{"compound": "SnSi3", "space_group": "Fmm2", "method": "MACE-MPA-0 (machine-learned potential)", "atomic volume [A^3/atom]": 25.2}
{"compound": "pyrite FeS2", "method": "DFT (PBEsol)", "atomic volume [A^3/atom]": 12.6, "observed": "volume = 13.24 Å³/atom (diffraction)"}